Simulation summary

Q: What does DFT (PBEsol) give for NaLi5Se6 (R32, no. 155)?
A: The calculated band gap is 0.00 eV.

Task: estimate the DFT (PBEsol) result for ordered MnSn0.5Ge0.5 (I4mm, no. 107).
Answer: DOS near EF (about ±0.2 eV) 0.549 states/eV per atom and average electron speed at the Fermi level 1.377 10⁵ m/s

Task: estimate the MS1 result for PtAg (R-3m, no. 166) (-0.5% biaxial strain in the (0001) plane).
Answer: DOS near EF (about ±0.2 eV) 0.692 states/eV per atom, average electron speed at the Fermi level 5.206 10⁵ m/s, strain energy Es 0.876 meV per atom and average in-plane normal stress (+ tensile, − compressive) -1.877 GPa

Q: What does DFT-LDA give for Rh3CuZn4 (Cmcm, no. 63) (remark: doubtful: it includes the strain energy of another functional's geometry)?
A: The enthalpy of formation is -0.43 eV/atom.

Q: What does optB88-vdW give for IrGe (P63mc)?
A: The enthalpy of formation is 0.20 eV/atom.
Experiment gives IrGe (Pnma) a formation enthalpy of -66.2 kJ/mol (by direct synthesis calorimetry).

Q: What does r2SCAN meta-GGA give for PtPdCdIn (Pmmm, no. 47)?
A: The DOS near EF (about ±0.2 eV) is 0.370 states/eV per atom.

Task: estimate the optB88-vdW result for Fe8Al (I4/mmm, no. 139).
Answer: net magnetic moment μ 1.71 μB/atom

Q: What does LAK give for AlGa3PAs2Sb (P1) (remark: doubtful: it includes the strain energy of another functional's geometry)?
A: The enthalpy of formation is -0.43 eV/atom.

Q: What does r2SCAN meta-GGA give for SrLaGa8 (C2/m, no. 12) (+1.5% biaxial strain in the (001) plane)?
A: The longest Ga–X distance (X = first-shell neighbor) is 2.642 Å.

Task: estimate the r2SCAN meta-GGA result for Sr2Pd4As3Sb (P-4m2).
Answer: volume 20.8 Å3/atom

Task: estimate the MACE-MPA-0 (machine-learned potential) result for Ta3ReS8 (P-6m2) (remark: doubtful: it includes the strain energy of another functional's geometry).
Answer: enthalpy of formation -0.86 eV/atom

Task: estimate the SCAN result for In4B2P3As3 (P3m1, no. 156).
Answer: volume 22.0 Å3/atom

Q: What does HSE12s+SOC give for M-fergusonite LuNbO4 (-1% uniaxial strain along [010])?
A: The volume is 11.7 Å3/atom.

Q: What does DFT (PBEsol) give for full-Heusler VCo2Si?
A: The volumetric mass density is 7.436 g cm⁻³, the average nearest-neighbour interatomic distance is 2.426 Å, the length of lattice vector a is 5.603 Å and the ⟨d⟩ from the Si site to its 8 NNs is 2.426 Å.
In the lab, it shows a = 5.65 Å (polycrystal, 295 K, X-ray diffraction).

Task: estimate the HISS result for CH4N2S (P21/c).
Answer: calculated Eg (direct) 6.148 eV and harmonic mean of the directional hole effective masses 2.800 m_e

Task: estimate the rSCAN result for AcFeO6Br (P312, no. 149).
Answer: spin polarisation in the vicinity of the Fermi level -94.06 % and maximum local spin moment 1.753 Bohr magnetons